CaBe$_2$N$_2$ [I4/mcm] by PET-OMat-S+D3(BJ) (machine-learned potential) => mean atomic volume 10.1 A^3/atom [experimental value: volume = 10.64 Å³/atom (diffraction)]
Nb$_8$Co$_{12}$GaSiGe$_2$ [P3m1] by r²SCAN => mean atomic volume 12.8 A^3/atom
TaWCo$_4$ [P6$_3$mc] by r²SCAN => mean atomic volume 12.0 A^3/atom
Mg3PdAl3Sn2 [P-62m] by r²SCAN => mean atomic volume 20.0 A^3/atom
CrAl [P4/nmm] by GGA-PBEsol => mean atomic volume 12.8 A^3/atom
Ta$_2$Nb$_5$ [R$\bar{3}$m] by r²SCAN => mean atomic volume 18.0 A^3/atom
V2Cu [Fmmm] by BEEF-vdW => mean atomic volume 13.0 A^3/atom
WPt$_5$ [Cmmm] by EAM (force field) => mean atomic volume 15.5 A^3/atom